hexagonal La2RhAs2 (P63/mmc) | r²SCAN | cell length a: 4.290 Å | unit-cell parameter c: 15.73 Å
orthorhombic CuC2N3 (Cmcm), point defect Se_N (next to 1 C), 1 in every 24 substituted | r2SCAN+D3(BJ) | cell length a: 3.460 Å | length of lattice vector b: 5.890 Å | unit-cell parameter c: 15.49 Å | ⟨d_NN⟩ at the dopant site: 1.785 Å | per-atom volume change ΔV/V_0: 2.433 %
tetragonal Ga2Te5 (I4/m), point defect Pd_Te (4-fold site), 1 in every 20 substituted | r²SCAN | cell length a: 8.051 Å | unit-cell parameter c: 6.922 Å | avg. dopant–NN distance (4 neighbors): 2.682 Å | per-atom volume change ΔV/V_0: -2.206 %
thortveitite-type In2Ge2O7 (C2/m) | GGA-PBEsol | cell length a: 6.654 Å | length of lattice vector b: 8.867 Å | unit-cell parameter c: 4.961 Å; vs expt.: a = 6.647, b = 8.773, c = 4.918 Å (300 K, X-ray diffraction, on the paper's own axes)
orthorhombic Rb2PdSe2 (Immm) | r²SCAN | cell length a: 3.807 Å | length of lattice vector b: 7.663 Å | unit-cell parameter c: 10.15 Å
hexagonal Mg3Zr (P63/mmc) | r²SCAN | cell length a: 6.333 Å | unit-cell parameter c: 5.021 Å
GaSe (P-6m2), Rh substituting for Ga (site 1 of 2), 1 in 16 | r2SCAN+D3(BJ) | cell length a: 3.768 Å | unit-cell parameter c: 15.82 Å | avg. dopant–NN distance (4 neighbors): 2.383 Å | per-atom volume change ΔV/V_0: -0.935 %
orthorhombic Ba2AgZn3Sb4 (C222), point defect Au_Zn (4-fold site), 1 in every 9 substituted | GGA-PBEsol | cell length a: 7.024 Å | length of lattice vector b: 6.990 Å | unit-cell parameter c: 10.44 Å | avg. dopant–NN distance (4 neighbors): 2.874 Å | per-atom volume change ΔV/V_0: -0.052 %
cubic ScZrCoZn (F-43m), point defect Ta_Sc, 1 in every 8 substituted | r²SCAN | cell length a: 6.505 Å | per-atom volume change ΔV/V_0: 2.179 %
trigonal ScCuSe2 (P3m1) | r²SCAN | cell length a: 3.916 Å | unit-cell parameter c: 6.297 Å
tetragonal MgAg6Al (P4/mmm), point defect Cd_Al, 1 in every 4 substituted | r²SCAN | cell length a: 5.792 Å | unit-cell parameter c: 4.104 Å | avg. dopant–NN distance (12 neighbors): 2.932 Å | per-atom volume change ΔV/V_0: 0.985 %
tetragonal Hf3Co2Cu (P4/mmm), point defect Cd_Cu, 1 in every 4 substituted | r²SCAN | cell length a: 3.200 Å | unit-cell parameter c: 9.716 Å | avg. dopant–NN distance (8 neighbors): 2.882 Å | per-atom volume change ΔV/V_0: 5.174 %